DFT results

Ba2HfO4 (space group #55); r²SCAN; ΔH_f -3.28 eV atom⁻¹
Y15TiO16(O2)8 (space group Cm); HSE06; theoretical band gap E_g 2.77 eV
MoTe2 (space group P21/m), (001) surface; RPBE; adsorption energy of atomic hydrogen at the GGA-RPBE level 0.75 eV
TiTa4S10 (space group #12); r²SCAN; magnetization M 0.00 μ_B/atom
K3O(NO2) (space group #108), (310) surface; r²SCAN; surface energy 0.33 J m⁻²
Ta2Mo2O11 (space group #166); HSE06; theoretical lowest direct bandgap 4.06 eV
hexagonal ε-NbN; r²SCAN; mean atomic volume 10.9 Å³/atom [experiment: NbN (Fm-3m): volume 10.47 Å³/atom (diffraction)]
Bi2(SeO3)2(SeO4) (space group #15), (310) surface; band alignment in G0W0 (on r2SCAN's bands) (remark: about 0.6 eV more on a face of like energy); ionisation energy of the most stable surface (G₀W₀) 7.90 eV; depth of the G0W0 conduction band minimum below the vacuum level at the most stable surface 2.18 eV